Calculated properties

crystal  space group  system  functional  remark  result  experiment
tetragonal Sr₂Ti₂AsSbOF₂  No. 107  N atom occupying an O lattice site, 1 in 4  HSEsol  doubtful: the cell isn't fully relaxed  density of states within about 0.4 eV of the Fermi level 0.236 states/eV per atom  -
NiSbAs  Pmn21  neutral N interstitial, 24-atom cell, from the pure elements  hybrid DFT (HSE06)  doubtful: it includes the strain energy of another functional's geometry  formation energy 2.82 eV  -
D019 Ti₃In  -  Na atom occupying a Ti lattice site, 1 in 18  PET-OMAD-S (machine-learned potential)  -  substitution energy 1.87 eV  -
rhombohedral KLa₂TaO₆  No. 146  Sr atom occupying a K lattice site, 1 in 4  r2SCAN+D3(BJ)  -  net spin moment of the cell 1 μB; largest spin moment on one atom 0.263 μB  -
Hf3TaNi2  Fmm2  (110) surface, 8.8 Å film  BEEF-vdW  -  work function 4.08 eV  -
monoclinic Sc₂CrF₈(110) surface  No. 12  15.3 Å film  DFT (PBEsol)  -  surface energy 0.59 J/m2  -
monoclinic Ca₂Cu₂Sn  No. 15  -  DFT (PBEsol)  -  density of states within about 0.4 eV of the Fermi level 0.390 states/eV per atom; shear modulus (Hill average) 28.21 GPa; Young's modulus (Hill average) 72.69 GPa; Poisson's ratio (Hill average) 0.288; longitudinal speed of sound in a polycrystal 4.317 km/s; transverse speed of sound in a polycrystal 2.355 km/s  -
cubic FeV₂O₄  No. 227  Cd atom occupying a vanadium lattice site, 1 in 8  BEEF-vdW  -  density of states within about 0.4 eV of the Fermi level 0.658 states/eV per atom; spin polarisation near the Fermi level -98.53 %; net spin moment of the cell 2.998 μB; largest spin moment on one atom 3.447 μB  -
Ru2Si  Pnma  Ni substituting for Si, 1 in 8  HISS  -  density of states within about 0.4 eV of the Fermi level 0.465 states/eV per atom  -
CaMgCu  P4/nmm  (100) surface, 8.5 Å film  r2SCAN+D3(BJ)  -  surface energy 0.94 J/m2  -
monoclinic Al₃GaTeSeS₂  No. 8  -  HSE06+D3(BJ)  -  theoretical band gap 1.75 eV  -
tetragonal La₂AuCu₂  No. 127  neutral interstitial Cu, 30-atom cell  r2SCAN+SOC  -  density of states within about 0.4 eV of the Fermi level 0.697 states/eV per atom  -
TiNbMo2N4  P-6m2  (11-20) surface, 7.1 Å film  DFT (r2SCAN)  -  mean distance to the nearest neighbour 2.057 Å; distance between the film's outermost nuclei 5.739 Å; shortest distance between two atoms 1.928 Å  -
La6AgGa  I4/mmm  (100) surface, 5.3 Å film  hybrid DFT (HSE06)  -  density of states within about 0.2 eV of the Fermi level 0.910 states/eV per atom  -
cubic perovskite SrFeO₃  -  neutral Fe-on-Sr antisite, 35-atom cell, from the pure elements  DFT (r2SCAN)  -  formation energy 5.74 eV  -
triclinic BaCdP₂O₇  No. 2  -  OFR2  -  theoretical widest gap near the Fermi level 3.786 eV; theoretical gap between filled and empty levels 3.786 eV  -
beta-KSiH₃  No. 62  Ga atom occupying a Si lattice site, 1 in 8  MS0  -  theoretical gap between filled and empty levels 1.019 eV  -
tetragonal Rb₃O₄F(100) surface  No. 139  4.0 Å film  DFT (r2SCAN)  -  work function 3.70 eV  -
monoclinic Sc₅SnTe₅(100) surface  No. 12  12.2 Å film  SOGGA  doubtful: it includes the strain energy of another functional's geometry  surface energy 1.12 J/m2  -
tetragonal LaRuIn₅  No. 123  neutral missing La atom, 28-atom cell  DFT (r2SCAN)  -  mean outward shift of the defect site's first shell of neighbours -0.120 Å; largest shift of a host atom 0.146 Å  -
olivine Mg₂SiO₄  -  -  DFT (r2SCAN)  -  volume 10.3 Å³/atom  volume 10.34 Å³/atom (296 K, diffraction)
tetragonal Sr₂MgGa₃Sn₄  No. 115  neutral missing Sn atom (site 3 of 3), 30-atom cell  DFT (r2SCAN)  doubtful: a label or description may not fit the structure that was computed  mean outward shift of the defect site's first shell of neighbours -0.745 Å; largest shift of a host atom 2.268 Å  -
hexagonal Zr₆GaBi₂  No. 189  -  DFT (r2SCAN)  -  density of states within about 0.2 eV of the Fermi level 0.350 states/eV per atom  -
hexagonal HfGe₂(0001) surface  No. 180  7.0 Å film  HSEsol  -  work function 3.84 eV  -
Ni3Cu7  C2/m  -  EAM (force field)  without LO-TO splitting  highest zone-center phonon frequency 266 cm-1  -
fergusonite YNbO₄  -  Ag atom occupying a Nb lattice site, 1 in 4  hybrid DFT (HSE06)  -  lattice constant a 6.895 Å; lattice constant b 10.89 Å; lattice constant c 5.042 Å; mean distance from the doped site to its 4 nearest neighbours 1.972 Å; change in volume per atom -0.325 %  -
Mo4S5Se2Te  -  Cl substituting for Se (site 2 of 2) in a sheet, 1 in 8  DFT (r2SCAN)  -  substitution energy 0.78 eV  -
hexagonal Sc₁₀Sb₃As₃  No. 189  neutral Sc-on-As antisite, 32-atom cell, from the pure elements  DFT (r2SCAN)  -  formation energy 4.09 eV  -
orthorhombic Ba₆Mg₅Ag(100) surface  No. 65  9.0 Å film  HISS  -  work function 2.50 eV  -
rhombohedral ZrTa₂WC₄(112̄0) surface  No. 160  6.3 Å film  DFT (r2SCAN)  -  density of states within about 0.2 eV of the Fermi level 0.407 states/eV per atom  -
orthorhombic TiNb₃Si₂  No. 42  -  DFT (r2SCAN)  -  density of states within about 0.4 eV of the Fermi level 0.646 states/eV per atom; energy of mixing from Ti2Si and Nb2Si in the I4/mcm structure -13.89 meV/atom  -
tetragonal YNiCuSi₂(100) surface  No. 119  11.8 Å film  hybrid DFT (HSE06)  -  theoretical band gap 0.00 eV  -